Computed values

* Cs2InSbBr6 (space group Fm-3m): r2SCAN formation energy -1.3 eV per atom
* Mg3Au2In3 (space group P4/mmm): PBE formation energy -0.3 eV per atom
* CaGdAgS3 (space group C2/c): r2SCAN+rVV10 formation energy -1.8 eV per atom
* ordered K0.5Na0.5AuS2 (space group P4/mnc): r2SCAN formation energy -0.6 eV per atom
* Be2AsI (space group C2/m): r2SCAN+rVV10 formation energy -0.3 eV per atom
* RbGaSnTe4 (space group P4/nbm): r2SCAN+rVV10 formation energy -0.6 eV per atom
* Co(OH)2 (cobalt hydroxide) (space group P-3m1): r2SCAN formation energy -1.1 eV per atom; vs measured: formation enthalpy = -540 kJ/mol (brucite type)
* Ti7AlH2 (space group P4/mmm): r2SCAN formation energy -0.2 eV per atom
* Na3AlH6 (sodium aluminum hexahydride) (space group P21/c): r2SCAN formation energy -0.3 eV per atom; vs measured: formation enthalpy = -238 kJ/mol
* CoFeF6 (space group Imma): r2SCAN+U formation energy -2.4 eV per atom
* LiBO2 (lithium metaborate) (space group P-4m2): r2SCAN formation energy -2.4 eV per atom; vs measured: LiBO2 (P21/c): formation enthalpy = -1032.2 kJ/mol, or -2.6745 eV/atom (298.15 K)
* KB2H7 (space group Pnn2): r2SCAN formation energy -0.3 eV per atom
* Ti2PTe2 (space group R-3m): r2SCAN+D3 formation energy -1.0 eV per atom
* SiC (silicon carbide) (space group Cmc21): PBE formation energy -0.2 eV per atom; vs measured: SiC (phase not stated): formation enthalpy = -65.3 kJ/mol (298 K)
* GaTeI (space group Pnnm): r2SCANh formation energy -0.5 eV per atom
* CaRu2Si2 (space group I4/mmm): PBE formation energy -0.7 eV per atom
* trirutile Cr2TeO6: r2SCAN formation energy -1.9 eV per atom
* CuTe2Cl (space group P21/c): r2SCAN+rVV10 formation energy -0.4 eV per atom
* GdTiVN4 (space group Amm2): r2SCAN formation energy -1.4 eV per atom
* BiRhS (space group P213): r2SCAN formation energy -0.5 eV per atom
* V5IrBe2 (space group P-4m2), no spin: r2SCAN formation energy -0.3 eV per atom
* KPbCl5 (space group I4mm): r2SCAN formation energy -1.1 eV per atom
* Ca3Fe2O6 (space group I4/mmm): PBE formation energy -2.2 eV per atom
* EuAlH5 (space group Immm): r2SCAN formation energy -0.3 eV per atom